Computed values

PBEsol predicts that chalcopyrite AgAlSe2 (space group I-42d) (under 0.5 GPa) (remark: doubtful) has a mean electronic dielectric constant ε_∞ of 7.382 and a n_∞ (orientational average) of 2.717. Measurements on AgAlSe2 (chalcopyrite, I-42d) at ambient pressure find a refractive index of 2.47.
PBEsol predicts that Na5PS (space group P4/mmm) (remark: doubtful) has a hole eff. mass (directional harmonic avg.) of 0.698 m0.
r²SCAN gives trigonal BaCdCu2P2 (space group P-3m1) (fixed BaMgCu2P2 cell) (remark: without LO-TO splitting) a highest-frequency Γ mode without LO–TO splitting of 262 cm^-1.
rVV10 gives monoclinic ordered Hf0.5Zr0.5S1.5Se0.5 (space group Cm) (remark: without LO-TO splitting) a highest-frequency Γ mode without LO–TO splitting of 304 cm^-1.
LDA gives CsCl-type ZnY an average volume per atom of 21.0 Å^3/atom. As measured, ZnY (Pm-3m) has a volume of 22.90 Å³/atom (diffraction).
MACE-MPA-0 (machine-learned potential) predicts that Y2NiSi (space group Amm2) (remark: without LO-TO splitting) has a highest-frequency Γ mode without LO–TO splitting of 267 cm^-1.
LDA predicts that tetragonal ordered MgSe0.4Te0.6 (space group I-4m2) (uniaxially strained by +1.6% along [001], zero transverse strain) has a strain-induced change in total energy of 1.235 meV/atom and a uniaxial normal stress (compression negative) of 0.804 GPa.
r2SCAN+rVV10 gives trigonal ordered TlAlSe0.5Te1.5 (space group P3m1) a theoretical lowest direct band-gap energy E_dir of 0.172 eV.
PBEsol gives rhombohedral ordered In0.2Ga0.2Al0.6N (space group R3m) a compression modulus of 181 GPa.
r²SCAN gives orthorhombic ScIrGa2 (space group Cmcm) a formation energy per atom of -0.80 eV per atom.
MVS gives rock-salt CaO (space group Fm-3m) a theoretical E_g of 4.37 eV. In experiments on it, the band gap is 6.9 eV (rocksalt).
MN12-SX predicts that tetragonal TaVSi2As2 (space group P4mm) has an electronic density of states near the Fermi level (within about 0.2 eV) of 0.139 states/eV per atom.
r2SCAN-L gives hexagonal Sc3Zr (space group P-6m2) a formation energy per atom of 0.00 eV per atom.
B3PW91 predicts that CuSiAsS (space group R3m) has a theoretical lowest direct band-gap energy E_dir of 1.626 eV.
r2SCAN+SOC gives orthorhombic BaPdZn2Al (space group Imm2) (under 2 GPa) an electronic density of states near the Fermi level (within about 0.2 eV) of 0.460 states/eV per atom.
r²SCAN predicts that Pb4Zr3O10 (space group I4/mmm) (on the lattice of Ba4Zr3O10) has a min. optical phonon freq. at Γ (imag. as negative) of -132.2 cm^-1.
r²SCAN predicts that cubic Sr2GaPO6 (space group Fm-3m) (remark: without LO-TO splitting) has a highest-frequency Γ mode without LO–TO splitting of 818 cm^-1.
r²SCAN predicts that cubic Fe3O4 (under 20 GPa) has a min. optical phonon freq. at Γ (imag. as negative) of 127.1 cm^-1.
LDA gives Ta5WLi4 (space group Cmmm) a theoretical E_g of 0.00 eV.
HSE12 gives trigonal Nb6CN5 (space group P-31m) an electronic density of states near the Fermi level (within about 0.4 eV) of 0.217 states/eV per atom.
HSE06 predicts that rhombohedral SnPbTe2 (space group R-3m) has a theoretical E_g of 0.72 eV.
vdW-DF2 gives orthorhombic AlInSbBi (space group Pmm2) (-2.4% (010) biaxial strain) (remark: without LO-TO splitting) a highest-frequency Γ mode without LO–TO splitting of 267 cm^-1.
EAM (force field) predicts that Zr8FeNiCo2 (space group P422) (remark: doubtful: it relaxed to a cell whose proportions differ from the given one's by over 8%) has an average volume per atom of 18.0 Å^3/atom.
r²SCAN predicts that monoclinic ordered Cs0.2K0.4Rb0.4F (space group C2/m) (ε_[001] = -3%, uniaxial) has a static dielectric constant of 6.6.